First-principles data

When the (11-20) facet of hexagonal BaSi2 in P6/mmm, hexagonal (film thickness 6.1 Å) is calculated with PBEsol, the calculated energy gap is 0.0 eV. Experimentally, bulk BaSi2 (phase not stated) has a band gap of 1.3 eV (indirect, approximate). We ran r2SCAN on monoclinic Al2GaInSb4 in Cm, monoclinic and found that its calculated energy gap is 0.8 eV. We ran PBEsol on the (0 0 1) facet of fcc Co (film thickness 12.2 Å) and found that its calculated energy gap is 0.0 eV. Measurements on bulk Co (A1, Fm-3m) find a band gap of 0 eV (metallic, no gap). When monoclinic S2Zr in P2_1/c, monoclinic is calculated with HSE06, the calculated energy gap is 1.5 eV. Measurements on S2Zr (P-3m1) find a band gap of 1.82 eV. When monoclinic GeNiPtSi in P2_1/m, monoclinic is calculated with optB88-vdW, the calculated energy gap is 0.0 eV. We ran PBEsol on cubic antiperovskite ClNa3O and found that its calculated energy gap is 2.1 eV. When the (1 0 1) facet of rutile O2Ti in P4_2/mnm, tetragonal (film thickness 9.9 Å) is calculated with LDA, the calculated energy gap is 2.1 eV. In the lab, bulk O2Ti (rutile, P42/mnm) shows a band gap of 3.0 eV (direct). We ran HSE06@PBE on orthorhombic AsGa2P in Pmn2_1, orthorhombic and found that its calculated energy gap is 1.9 eV. In experiments on AsGa2P (alloy, F-43m), the band gap is 2.0 eV (300 K). We ran GW (G₀W₀@PBE) on tetragonal AsLi2Mg2P in P-4m2, tetragonal and found that its calculated energy gap is 2.0 eV. When the (11-20) facet of rhombohedral C2SiW in R3m, rhombohedral (film thickness 6.2 Å) is calculated with r2SCAN, the calculated energy gap is 0.1 eV. When a sheet of GeSe is calculated with HSE06, the calculated energy gap is 1.6 eV. We ran optB88-vdW on monoclinic HfS4Zr in P2/m, monoclinic and found that its calculated energy gap is 0.8 eV.